First-principles data

Task: estimate the HSE result for InGaAlBAs4 [I-4].
Answer: theoretical minimum direct energy gap 1.652 eV

Task: estimate the LDA result for BaSr2Ga4O9 [R32].
Answer: theoretical minimum direct energy gap 2.217 eV

Q: What does HSE give for Al3B2As5 [I-4m2]?
A: The theoretical minimum direct energy gap is 1.319 eV.

Task: estimate the HSE06+D3(BJ) result for Sn2SiS3Se3 [P3m1].
Answer: theoretical minimum direct energy gap 1.742 eV, direction-averaged hole mass mh (harmonic mean) 0.546 m0, modulus of rigidity (Hill average) 27.63 GPa, modulus of elasticity (Hill average) 68.53 GPa, C11 144.2 GPa and C12 42.31 GPa

Q: What does DD-r2SCANH give for BaZnTe2O7 [Ama2] (under 5 GPa)?
A: The theoretical minimum direct energy gap is 4.565 eV.

Q: What does HSE12 give for BaSrAl4S4Se4 [C222] (at 4 GPa)?
A: The theoretical minimum direct energy gap is 4.604 eV.

Q: What does HSE give for In3Ga5P2As6 [R3m] (+2.4% shear strain between [1-100] and [0001])?
A: The theoretical minimum direct energy gap is 0.641 eV, the ΔE vs. the undeformed cell is 1.517 meV atom⁻¹ and the tangential stress is 0.828 GPa.

In experiments on unstrained Ag2ZnSiS4 (monoclinic, Pc), the band gap is 3.28 eV (direct).
Task: estimate the HSE result for Ag2ZnSiS4 [Pc] (-3% uniaxial strain along [001], other dimensions held).
Answer: theoretical minimum direct energy gap 3.143 eV, ΔE vs. the undeformed cell 5.497 meV atom⁻¹ and tension-positive uniaxial stress -2.777 GPa

When SiC (3C, F-43m) at ambient pressure is measured, the smallest direct gap is 6.0 eV (298 K).
Q: What does HSE give for carborundum (SiC) [I212121] (under 10 GPa) (remark: doubtful: the k-points may have missed a band edge, or a crossing of bands)?
A: The theoretical minimum direct energy gap is 0.166 eV.

Task: estimate the HSE12 result for TiSn3S7Se [R3m].
Answer: theoretical minimum direct energy gap 1.603 eV

When unstrained SnS (alpha-SnS, orthorhombic Pnma) is measured, the smallest direct gap is 1.39 eV (single crystal, 27 K, spectroscopic ellipsometry).
Task: estimate the GW (G₀W₀@r2SCAN) result for α-tin(II) sulfide [Pnma] ((001) in-plane biaxial strain of -3%).
Answer: theoretical minimum direct energy gap 1.684 eV

Task: estimate the r²SCAN result for Mg2Cd4S3Se3 [Cm] (on the lattice of Mg2Pb4S3Se3).
Answer: theoretical minimum direct energy gap 1.056 eV